According to DFT (r2SCAN), ε-NiIn [#191] has a lattice constant a of 5.2185 Å and a lattice constant c of 4.3316 Å. Experiment gives it a = 5.2, c = 4.34 Å (ε, B35, phase stable below 840 C). According to DFT (r2SCAN), LaTiGe₃ [#194] has a lattice constant a of 6.298 Å and a lattice constant c of 5.948 Å. Experiment gives it a = 6.3, c = 5.915 Å (powder X-ray diffraction). At the DFT-LDA level, Al₀.₆₇Sc₀.₃₃N, layered hexagonal, buckling suppressed by constraint, Ga dopant on 16.7% of cation sites (in-plane lattice fixed to that of wurtzite (0001) at +1% biaxial strain, one Al₂₄Sc₁₆Ga₈N₄₈ special quasirandom structure) (remark: not checked against measurements) shows a lattice constant a of 3.282 Å and a lattice constant c of 4.451 Å. At the r2SCAN+rVV10 level, orthorhombic Pca2_1 ZrO₂ with Al and Ga on 6.25% and 6.25% of the cation sites and compensating V_O on 3.12% of the O sites (0 GPa, Zr₂₈Al₂Ga₂O₆₂ quasirandom supercell, single configuration) (remark: not checked against measurements; the polar phase is strongly distorted) shows a lattice constant a of 5.261 Å, a lattice constant b of 5.035 Å and a lattice constant c of 5.068 Å. According to DFT (r2SCAN), B-substituted AlN in the zinc blende structure, with a B cation site fraction of 4.17% (0 GPa, Al₄₆B₂N₄₈ quasirandom supercell, single configuration) (remark: not checked against measurements) has a lattice constant a of 4.341 Å. At the DFT-LDA level, Y-doped polar orthorhombic ZrO₂ (Pca2₁) with Y on 6.25% of cation sites and charge-compensating vacancies on 1.56% of O sites ((111) film, -1% epitaxial strain, one Zr₃₀Y₂O₆₃ SQS supercell) (remark: not checked against measurements) shows a lattice constant a of 5.194 Å, a lattice constant b of 5.015 Å and a lattice constant c of 5.053 Å. At the r2SCAN+rVV10 level, polar orthorhombic (Pca21) ZrO2 with Si on 12.5% of the cation sites, with the dopants filling adjacent cation planes in turn, normal to the polar phase's a axis (stress-free, Zr28Si4O64 cell) (remark: not checked against measurements) shows a lattice constant a of 5.205 Å, a lattice constant b of 5.016 Å and a lattice constant c of 5.059 Å. According to r2SCAN+rVV10, wurtzite AlN with Mg on 16.7% of the cation sites and Zr on 16.7% of the cation sites ((0001) film at +2% biaxial strain, one quasi-random Al32Mg8Zr8N48 cell) (remark: not checked against measurements) has a lattice constant a of 3.308 Å and a lattice constant c of 4.924 Å. At the r2SCAN+rVV10 level, In-substituted AlN in the zinc blende structure, with an In cation site fraction of 33.3% (0 GPa, Al₃₂In₁₆N₄₈ quasirandom supercell, single configuration) (remark: not checked against measurements) shows a lattice constant a of 4.564 Å. According to r2SCAN+rVV10, Lu-substituted Ga₀.₇₅Sc₀.₂₅N in the zinc blende structure, with a Lu cation site fraction of 16.7% (0 GPa, Ga₂₈Sc₁₂Lu₈N₄₈ quasirandom supercell, single configuration) (remark: not checked against measurements) has a lattice constant a of 4.683 Å. According to DFT-LDA, TiO₂ (anatase) (film with -2% equibiaxial strain in the (112) plane, C2/c symmetry, undistorted anatase axes ordered a ≤ b) (remark: not checked against measurements) has a lattice constant a of 3.733 Å, a lattice constant b of 3.733 Å, a lattice constant c of 9.367 Å, a volume per formula unit of 32.59 Å³ and a largest deviation of a cell angle from 90° of 2.0 degrees. According to DFT (r2SCAN), (Ca, Zr)-codoped w-AlN with Ca on 16.7% and Zr on 16.7% of cation sites ((0001) film, -1% epitaxial strain, one Al₃₂Ca₈Zr₈N₄₈ SQS supercell) (remark: not checked against measurements) has a lattice constant a of 3.277 Å and a lattice constant c of 5.213 Å. According to DFT-LDA, AlN, layered hexagonal, buckling suppressed by constraint, Er dopant on 4.17% of cation sites (0 GPa, Al₄₆Er₂N₄₈ quasirandom supercell, single configuration) (remark: not checked against measurements) has a lattice constant a of 3.304 Å and a lattice constant c of 4.148 Å. According to DFT-LDA, perovskite SrTiO₃:Ba (4 Ba_Sr per 8 f.u.) (one quasi-random cell, (001) film at 0% biaxial strain, space group Cc, pseudocubic axes a ≤ b) (remark: not checked against measurements; for one orientation of the dopants) has a lattice constant a of 3.901 Å, a lattice constant b of 3.901 Å, a lattice constant c of 3.903 Å, a volume per formula unit of 59.40 Å³ and a mean bond angle at the anions that join octahedra of 175.9 degrees. At the DFT (PBEsol) level, an anatase TiO₂ supercell of 16 formula units with 1 N and 1 F substituting for O (lowest-energy configuration found, zero stress, space group Pmm2, ideal anatase axes a ≤ b) (remark: not checked against measurements) shows a lattice constant a of 3.770 Å, a lattice constant b of 3.788 Å, a lattice constant c of 9.550 Å and a volume per formula unit of 34.10 Å³. At the r2SCAN+rVV10 level, Y-doped polar orthorhombic Hf₀.₅Zr₀.₅O₂ (Pca2₁) with Y on 6.25% of cation sites and charge-compensating vacancies on 1.56% of O sites ((001) film, +1% epitaxial strain, one Hf₁₅Zr₁₅Y₂O₆₃ SQS supercell) (remark: not checked against measurements) shows a lattice constant a of 5.315 Å, a lattice constant b of 5.105 Å and a lattice constant c of 5.061 Å. At the DFT-LDA level, gallium-doped anatase TiO₂ (12 f.u. cell, 3 Ti → Ga, 1 additional Ga inserted interstitially) (most stable of the configurations tested, unstressed, P1 space group, axes in the ideal anatase setting with a ≤ b) (remark: not checked against measurements) shows a lattice constant a of 3.780 Å, a lattice constant b of 3.803 Å, a lattice constant c of 9.412 Å, a volume per formula unit of 33.82 Å³ and a largest deviation of a cell angle from 90° of 0.2 degrees. At the r2SCAN+rVV10 level, wurtzite ZnO alloyed with Ca at 50% of the cation sites (0 GPa, Zn₂₄Ca₂₄O₄₈ quasirandom supercell, single configuration) (remark: not checked against measurements) shows a lattice constant a of 3.605 Å and a lattice constant c of 4.944 Å. At the DFT-LDA level, KTaO₃ with the perovskite structure ((001) film, -3% epitaxial strain, I4cm structure, pseudocubic cell with a ≤ b) (remark: not checked against measurements; functionals give different space groups) shows a lattice constant a of 3.839 Å, a lattice constant b of 3.839 Å, a lattice constant c of 4.059 Å, a volume per formula unit of 59.81 Å³ and a mean bond angle at the anions that join octahedra of 170.9 degrees. According to DFT (PBEsol), (Ca, Ta)-codoped w-AlN with Ca on 33.3% and Ta on 16.7% of cation sites (0 GPa, Al₂₄Ca₁₆Ta₈N₄₈ quasirandom supercell, single configuration) (remark: not checked against measurements) has a lattice constant a of 3.427 Å and a lattice constant c of 5.081 Å. At the DFT (PBEsol) level, anatase TiO2 with 1 Mg for Ti and 2 interstitial H in 16 formula units (lowest arrangement found, stress-free, space group P1, the ideal anatase cell's axes a ≤ b) (remark: not checked against measurements) shows a lattice constant a of 3.766 Å, a lattice constant b of 3.772 Å, a lattice constant c of 9.613 Å, a volume per formula unit of 34.14 Å³ and a largest deviation of a cell angle from 90° of 0.2 degrees. According to DFT (r2SCAN), wurtzite AlN alloyed with Si at 8.33% of the metal sites and C at 8.33% of the non-metal sites (0 GPa, Al₄₄Si₄C₄N₄₄ quasirandom supercell, single configuration) (remark: not checked against measurements) has a lattice constant a of 3.107 Å and a lattice constant c of 4.981 Å. According to DFT-LDA, perovskite SrTiO₃:Ba (6 Ba_Sr per 8 f.u.) (monoclinic Cm, one special quasirandom structure, stress-free, pseudocubic axes a ≤ b ≤ c) (remark: not checked against measurements) has a lattice constant a of 3.920 Å, a lattice constant b of 3.926 Å, a lattice constant c of 3.926 Å, a volume per formula unit of 60.43 Å³, a mean bond angle at the anions that join octahedra of 175.0 degrees and a largest deviation of a cell angle from 90° of 0.1 degrees. At the DFT-LDA level, NaCl-type GaN with 4.17% Zn and 2.08% Ta substitution on the cation sublattice (0 GPa, Ga₄₅Zn₂TaN₄₈ quasirandom supercell, single configuration) (remark: not checked against measurements) shows a lattice constant a of 4.194 Å.